Q: What does DFT-PBE give for In3Te2S (No. 164) (+1.5% isotropic strain within the (0001) plane)?
A: The density of states within about 0.2 eV of the Fermi level is 0.466 states/eV per atom, the energy relative to the unstrained cell is 2.343 meV/atom and the mean in-plane stress, positive in tension is 0.853 GPa.

Q: What does vdW-DF-cx give for a 2D form of Y2S3?
A: The calculated band gap is 2.6 eV.

Task: estimate the optB88-vdW result for HfSi (No. 65).
Answer: volume 18 Å³/atom
Experiment gives HfSi (Pnma) a volume of 16.97 Å³/atom (diffraction).

Q: What does GFN1-xTB (tight binding) give for anatase TiO2 (No. 141) ([110] axis strained uniaxially by +1%)?
A: The calculated band gap is 1.7 eV.
When unstrained TiO2 (anatase, I41/amd) is measured, the band gap is 3.2 eV.